Within v2-sregTM, phosphorus on the selenium site (PSe) in a sheet of HfPtS3Se (P doping level: 25%) is found to have a net spin moment of the cell of 1 μB and a largest spin moment on one atom of 0.297 μB.
orthorhombic TlSbO4 (Cmmm) was studied in SOGGA, where its lowest optical phonon at the zone centre (negative if imaginary) equals 20.11 cm⁻¹.
Within GGA-PBEsol, tetragonal Nb5WMn4 (P4/mmm) is found to have a lowest optical phonon at the zone centre (negative if imaginary) of 51.07 cm⁻¹.
Within r2SCAN meta-GGA, Nb3Rh (Pm-3n) is found to have a Poisson's ratio (Hill average) of 0.308, a longitudinal speed of sound in a polycrystal of 6.053 km/s, a transverse speed of sound in a polycrystal of 3.187 km/s and an elastic Debye temperature of 412.3 K.
monoclinic TiMo3S6Se2 (Pm) was studied in rVV10, where its density of states within about 0.4 eV of the Fermi level equals 0.363 states/eV per atom.
Within rMGGAC, a (110) slab of L10 CoNi (8.6 Å slab) is found to have a density of states within about 0.2 eV of the Fermi level of 0.834 states/eV per atom, a spin polarisation near the Fermi level of -70.09 % and a largest spin moment on one atom of 2.143 μB.
Within HSE06 hybrid DFT, orthorhombic Cs2Se (Fdd2) is found to have a calculated band gap of 2.8 eV.
Within MACE-MPA-0 (machine-learned potential), orthorhombic Be2Zn2STe3 (Pmm2) is found to have a volume of 24 Å³/atom.
Within vdW-DF, orthorhombic ZnGeO3 (Pnma) is found to have a calculated widest gap near the Fermi level of 2.236 eV and a calculated gap between filled and empty levels of 2.236 eV.
Experimentally, CaF2 (Fm-3m) has a volume of 13.50 Å³/atom (100 K, diffraction). Within r2SCAN+rVV10, cubic CaF2 (Fm-3m) is found to have a volume of 13 Å³/atom.
Within WC, the (010) surface of TiTaAl4 (Cmcm) (12.2 Å film) (remark: doubtful: it includes the strain energy of another functional's geometry) is found to have a surface energy of 2.0 J/m2.
Within HISS, triclinic Cu5SbAs2Se8 (P1) (intermediate pair configuration) is found to have a density of states within about 0.4 eV of the Fermi level of 0.305 states/eV per atom.
A 2D slab of monoclinic HfTaS3Se (Pm) (number of layers: 3) was studied in r2SCAN+D3(BJ), where its mean distance to the nearest neighbour equals 2.503 Å, its height between the outermost atoms equals 15.14 Å and its mean spacing of the layers equals 6.012 Å.
Within GGA-PBEsol, a (10-10) slab of rhombohedral Y2GaTe (R-3m) (9.3 Å slab) is found to have a density of states within about 0.2 eV of the Fermi level of 0.813 states/eV per atom.
Within vdW-DF2, copper on the mercury site (CuHg) in monoclinic MgHgZnTe3 (Cm) (1/6 substitution) (remark: doubtful: it includes the strain energy of another functional's geometry) is found to have a substitution energy of 0.1 eV.
The neutral tungsten vacancy (VW) (site 5 of 5) in trigonal W5CrN6 (P3m1) (48-atom host supercell, chemical potentials taken from the elemental phases) was studied in SevenNet-0 (machine-learned potential), where its defect formation energy equals 1.4 eV.
Within vdW-DF-cx+SOC, the (100) surface of FeCo8 (I4/mmm) (3.7 Å film) is found to have a density of states within about 0.2 eV of the Fermi level of 1.611 states/eV per atom, a largest spin moment on one atom of 2.336 μB and a largest orbital moment on one atom, in size of 0.117 μB.
Within GGA-PBEsol, a (11-20) thin film of La2Zr3Zn2 (thickness ≈ 8 Å, indices referred to the ordered cell, Y substituted for the outermost La) is found to have a calculated band gap of 0.0 eV.
tetragonal WVO4 (I4_1md) was studied in r2SCAN-L, where its density of states within about 0.4 eV of the Fermi level equals 0.382 states/eV per atom.
A (001) slab of cubic Mo3Pd2N (P4_132) (10.2 Å slab) was studied in HSE06 hybrid DFT, where its calculated band gap equals 0.0 eV.
Within HSE12s, Pt5Cu (C2/m) is found to have a calculated band gap of 0.0 eV.
Within rev-vdW-DF2, Mg2IrCuO6 (R3) is found to have a density of states within about 0.4 eV of the Fermi level of 0.572 states/eV per atom.
Within r2SCAN meta-GGA, neutral cadmium on the mercury site (CdHg) in orthorhombic ordered Cd0.75Hg0.25Te (Pmm2) (32-atom host supercell, chemical potentials taken from the elemental phases) is found to have a defect formation energy of -0.8 eV.
Within r2SCAN meta-GGA, the neutral indium vacancy (VIn) (site 2 of 4) in orthorhombic Au5Ag3In6Sn2 (Pmm2) (32 atoms/cell) is found to have a density of states within about 0.4 eV of the Fermi level of 0.327 states/eV per atom.